DFT results

[HSE06 hybrid DFT] RhBO3 in R-3c: magnetic moment = 0.00 Bohr magnetons per atom
[r2SCAN+rVV10, for the best-conducting or the mean polarisation] HfSc2NaO2N2 in R-3m: photon energy at which the imaginary part of the interband dielectric function reaches 1 (highest-conductivity polarization or polarization average) = 1.51 eV
[HSE06 hybrid DFT] HP3-silicon disulfide: volume = 22.6 Å^3/atom [expt.: volume = 21.34 Å³/atom (diffraction)]
[rev-vdW-DF2] CdTaS2 in P63/mmc: mass per unit volume = 7.21 g/cm3, energy relative to the most stable decomposition products = 57 meV/atom, DOS(E_F) = 0.52 per eV per atom
[r2SCAN meta-GGA] ScCu2Al in Fm-3m: bulk elastic modulus = 119 GPa
[r2SCAN with spin-orbit coupling, by independent particles and with the shift to HSE06's gap] Ga5As5H5IBr4 in Cm, gap: HSE06, wavelength: 589, thickness: 500: maximum theoretical photovoltaic efficiency of a 500 nm thick absorber layer including spin-orbit coupling = 24.3 %, ε_∞ (IPA+SOC) = 5.70
[r2SCAN meta-GGA] hexagonal SnMn3 in P6_3/mmc: magnetic moment = 0.00 Bohr magnetons per atom
[DFT (PBEsol)] Be2Fe in Fd-3m: minimum eigenvalue of the electron-phonon resistivity tensor ρ_e-ph at 300 K = 6.95 μΩ-cm, average current spin polarisation with electron–phonon scattering alone = 65 %, absolute value of the average spin polarisation of the phonon-limited current = 65 %, maximum spin polarization of the phonon-limited current over all directions = 65 %
[r2SCAN+DMFT at 600 K with a fixed double counting] Ir3Co2Fe3 in R-3m: change in resistivity ρ on lowering the assumed scattering rate from Γ to Γ/10 = 17 %, DMFT power factor in the paramagnetic state at 600 K = 0.0 μW/(cm K²), electronic thermal conductivity at 600 K from DMFT = 24.5 W/m-K
[r2SCAN+rVV10] Sn2PbBaO6 in R3: mass per unit volume = 8.18 g/cm3, energy relative to the most stable decomposition products = 24 meV/atom, E_coh = 5.04 eV per atom
[r2SCAN meta-GGA] MgYO in Cmce: volume = 21.0 Å^3/atom
[r2SCAN meta-GGA] Ti4N4F in I4/mmm: magnetic moment = 0.00 Bohr magnetons per atom